{"compound": "Sb3V3N8", "space_group": "Pm", "method": "PET-OMAD-S (machine-learned potential)", "remark": "without LO-TO splitting", "highest phonon wavenumber at q = 0 (without LO–TO splitting) [cm-1]": 938}
{"compound": "Ga3Ge", "space_group": "C2/m", "method": "DFT (LDA)", "remark": "without LO-TO splitting", "highest phonon wavenumber at q = 0 (without LO–TO splitting) [cm-1]": 201}
{"compound": "NiRu", "space_group": "P4/mmm", "method": "PET-OMat-S (machine-learned potential)", "remark": "without LO-TO splitting", "highest phonon wavenumber at q = 0 (without LO–TO splitting) [cm-1]": 231}
{"compound": "theta-CuGa₂", "system": "under biaxial strain of +4.5% in the (001) plane, other dimensions fixed", "method": "DFT (LDA)", "remark": "without LO-TO splitting", "highest phonon wavenumber at q = 0 (without LO–TO splitting) [cm-1]": 221}
{"compound": "BaBiS₂F", "space_group": "P4/nmm", "method": "PBE+D3(BJ)", "remark": "without LO-TO splitting", "highest phonon wavenumber at q = 0 (without LO–TO splitting) [cm-1]": 361}
{"compound": "Ca₂TiZrO₆", "space_group": "P4/mcc", "method": "DFT-PBEsol", "remark": "without LO-TO splitting", "highest phonon wavenumber at q = 0 (without LO–TO splitting) [cm-1]": 882}
{"compound": "PbSc₂Te₄", "system": "2D form", "method": "DFT-PBEsol", "remark": "without LO-TO splitting", "highest phonon wavenumber at q = 0 (without LO–TO splitting) [cm-1]": 237}
{"compound": "Mg₂PdZn", "space_group": "P4/mmm", "method": "PET-OMat-S (machine-learned potential)", "remark": "without LO-TO splitting", "highest phonon wavenumber at q = 0 (without LO–TO splitting) [cm-1]": 277}
{"compound": "In₄PSb₃", "space_group": "Pmm2", "method": "PET-OMAD-S (machine-learned potential)", "remark": "without LO-TO splitting", "highest phonon wavenumber at q = 0 (without LO–TO splitting) [cm-1]": 292}
{"compound": "Zr₄NbN₅", "space_group": "R3̄m", "method": "PET-OMAD-S (machine-learned potential)", "remark": "without LO-TO splitting", "highest phonon wavenumber at q = 0 (without LO–TO splitting) [cm-1]": 544}
{"compound": "lithium tungstate (Li₂WO₄)", "space_group": "Fd3̄m", "method": "DFT-PBEsol", "remark": "without LO-TO splitting", "highest phonon wavenumber at q = 0 (without LO–TO splitting) [cm-1]": 927}
{"compound": "In4NPAs2", "space_group": "Cm", "method": "PET-OMAD-S (machine-learned potential)", "remark": "without LO-TO splitting", "highest phonon wavenumber at q = 0 (without LO–TO splitting) [cm-1]": 451}
{"compound": "Mg6Zn2GaN", "space_group": "P4/mmm", "method": "DFT-PBE", "remark": "without LO-TO splitting", "highest phonon wavenumber at q = 0 (without LO–TO splitting) [cm-1]": 631}
{"compound": "Ba2LaAg5Te6", "space_group": "C2/m", "method": "MACE-MPA-0 (machine-learned potential)", "remark": "without LO-TO splitting", "highest phonon wavenumber at q = 0 (without LO–TO splitting) [cm-1]": 188}
{"compound": "NaAsF4", "space_group": "R-3m", "method": "PET-MAD-S 1.6+D3(BJ) (machine-learned potential)", "remark": "without LO-TO splitting", "highest phonon wavenumber at q = 0 (without LO–TO splitting) [cm-1]": 440}
{"compound": "In₂PAs", "space_group": "P4̄m2", "system": "at a pressure of 0.5 GPa", "method": "PET-OMAD-S (machine-learned potential)", "remark": "without LO-TO splitting", "highest phonon wavenumber at q = 0 (without LO–TO splitting) [cm-1]": 301}
{"compound": "Si₅C₄Ge", "space_group": "I4̄", "system": "ε_biax = +1% in the (001) plane", "method": "PET-OMAD-S+D3(BJ) (machine-learned potential)", "remark": "without LO-TO splitting", "highest phonon wavenumber at q = 0 (without LO–TO splitting) [cm-1]": 768}
{"compound": "Al₂InN₃", "space_group": "Immm", "method": "SevenNet-0+D3(BJ) (machine-learned potential)", "remark": "without LO-TO splitting", "highest phonon wavenumber at q = 0 (without LO–TO splitting) [cm-1]": 694}
{"compound": "NaCl-type yttrium arsenide", "method": "DFT-PBE", "remark": "without LO-TO splitting", "highest phonon wavenumber at q = 0 (without LO–TO splitting) [cm-1]": 177}
{"compound": "Zn2Cd3S4Te", "space_group": "I-4m2", "method": "PET-OMat-S (machine-learned potential)", "remark": "without LO-TO splitting", "highest phonon wavenumber at q = 0 (without LO–TO splitting) [cm-1]": 282}
{"compound": "MnFe₄Co₂", "space_group": "Fmm2", "method": "MACE-MPA-0 (machine-learned potential)", "remark": "without LO-TO splitting", "highest phonon wavenumber at q = 0 (without LO–TO splitting) [cm-1]": 268}
{"compound": "TiSn₃S₈", "space_group": "R3̄m", "method": "DFT-PBEsol", "remark": "without LO-TO splitting", "highest phonon wavenumber at q = 0 (without LO–TO splitting) [cm-1]": 331}
{"compound": "SmLaCrGa₆", "space_group": "F4̄3m", "method": "PET-OMat-S (machine-learned potential)", "remark": "without LO-TO splitting", "highest phonon wavenumber at q = 0 (without LO–TO splitting) [cm-1]": 237}
{"compound": "TaSiC₂", "space_group": "R3m", "method": "MACE-MPA-0 (machine-learned potential)", "remark": "without LO-TO splitting", "highest phonon wavenumber at q = 0 (without LO–TO splitting) [cm-1]": 645}
{"compound": "rutile-type beryllium fluoride", "method": "DFT-PBE", "remark": "without LO-TO splitting", "highest phonon wavenumber at q = 0 (without LO–TO splitting) [cm-1]": 723}
{"compound": "SrCaAsCl", "space_group": "Pmmm", "method": "DFT-PBEsol", "remark": "without LO-TO splitting", "highest phonon wavenumber at q = 0 (without LO–TO splitting) [cm-1]": 229}
{"compound": "SrCuOTe", "space_group": "Cmcm", "method": "MACE-MPA-0 (machine-learned potential)", "remark": "doubtful: it relaxed to a cell whose proportions differ from the given one's by over 8%; without LO-TO splitting", "highest phonon wavenumber at q = 0 (without LO–TO splitting) [cm-1]": 568}
{"compound": "rhombohedral BaTiO3", "space_group": "R3m", "system": "+3% biaxial strain in the (0001) plane, other dimensions held", "method": "DFT-PBEsol", "remark": "without LO-TO splitting", "highest phonon wavenumber at q = 0 (without LO–TO splitting) [cm-1]": 524, "lab value": "unstrained BaTiO3 (R3m): highest zone-centre phonon = 522 cm⁻¹ (single crystal, Raman scattering)"}
{"compound": "hcp palladium", "method": "DFT-PBE", "remark": "without LO-TO splitting", "highest phonon wavenumber at q = 0 (without LO–TO splitting) [cm-1]": 205}
{"compound": "SnGe₂SiO₈", "space_group": "C2", "method": "MACE-MPA-0 (machine-learned potential)", "remark": "without LO-TO splitting", "highest phonon wavenumber at q = 0 (without LO–TO splitting) [cm-1]": 988}
{"compound": "La₅Pb₃Cl", "space_group": "P6₃/mcm", "method": "PET-OMat-S (machine-learned potential)", "remark": "without LO-TO splitting", "highest phonon wavenumber at q = 0 (without LO–TO splitting) [cm-1]": 193}
{"compound": "tetragonal strontium carbide", "space_group": "I4/mmm", "system": "uniaxial [110] strain of -1.5%", "method": "PET-OMAD-S (machine-learned potential)", "remark": "without LO-TO splitting", "highest phonon wavenumber at q = 0 (without LO–TO splitting) [cm-1]": 1856, "lab value": "unstrained SrC2 (I4/mmm): highest zone-centre phonon = 1850 cm⁻¹ (powder)"}